Calculated properties

PdRhLaP$_2$ [P4/nmm], (100) surface, 6.3-Å-thick slab / r²SCAN / calculated band gap: 0.00 eV
AgAlS2 [P3m1], Mo substituting for Ag, 1 in 9 / HSE / calculated widest gap near the Fermi level: 1.502 eV / calculated gap between filled and empty levels: 1.502 eV / net spin moment of the cell: 5 μB / largest spin moment on one atom: 3.161 μB [lab value: undoped AgAlS2 (chalcopyrite, I-42d): band gap 3.13 eV]
TaSe$_3$ [P2$_1$/m], Cu dopant on a Ta site (CuTa) (site 2 of 2), 1 out of 8 / HSE / density of states within about 0.4 eV of the Fermi level: 0.111 states/eV per atom
AlB$_2$PAs$_2$ [Imm2], (100) surface, 3.5-Å-thick slab / GW (G0W0 from PBEsol) / calculated smallest direct gap: 2.862 eV
RuY$_6$Sb$_2$ [P$\bar{6}$2m], (10$\bar{1}$0) surface, 7.0-Å-thick slab / HSE (remark: doubtful: it includes the strain energy of another functional's geometry) / surface energy: 0.87 J/m²
PdNi2Si2 [P4/mbm] / PET-OMat-S (machine-learned potential) / volume: 12.2 Å³ per atom
MnLiAs [P4/nmm] / GGA-PBEsol / density of states within about 0.4 eV of the Fermi level: 0.236 states/eV per atom / largest spin moment on one atom: 3.434 μB [lab value: ordered moment 3.72 μB (tetragonal, antiferromagnetic, for Mn, 1.6 K, neutron powder diffraction)]
ZnSc$_3$O [P6$_3$/m], F dopant on an O site (FO), 1 out of 6 / r²SCAN / density of states within about 0.4 eV of the Fermi level: 0.877 states/eV per atom
In$_6$As$_5$Sb [C2], neutral In-on-As antisite defect (InAs) (site 4 of 5), 36-atom supercell, elemental reference states / r²SCAN+rVV10 / defect formation energy: 2.11 eV
GaInSrO$_4$ [Imma] / MACE-MPA-0 (machine-learned potential) / volume: 14.4 Å³ per atom
V$_2$Sc [I4/mmm] / MS-PBEl / calculated band gap: 0.00 eV
Cu$_4$Mg$_2$Ca [I4/mmm], neutral Ca-site vacancy (VCa), periodic cell with 28 atoms / HSE / density of states within about 0.4 eV of the Fermi level: 0.298 states/eV per atom
Ag$_2$Cs$_3$Cl$_3$Br$_2$ [I4/mmm], (100) surface, 5.1-Å-thick slab / HSE / mean distance to the nearest neighbour: 2.903 Å / distance between the film's outermost nuclei: 3.368 Å / shortest distance between two atoms: 2.552 Å
tetradymite-type Sb$_2$SeTe$_2$ / HSE12s / calculated widest gap near the Fermi level: 0.359 eV / calculated gap between filled and empty levels: 0.359 eV [lab value: band gap 0.34 eV (296 K, optical transmission)]
Ga$_2$In$_2$S$_5$Se [C2], (100) surface, 18.6-Å-thick slab / GGA-PBEsol (remark: doubtful: the cells may differ in a second way, such as a distortion that only some of them made, so their differences needn't come from the stated change) / ionization potential: 6.07 eV
W$_3$TaSe$_8$ [Imm2], neutral W-on-Se antisite defect (WSe) (site 1 of 4), 24-atom supercell, elemental reference states / SOGGA (remark: doubtful: it includes the strain energy of another functional's geometry) / defect formation energy: 4.96 eV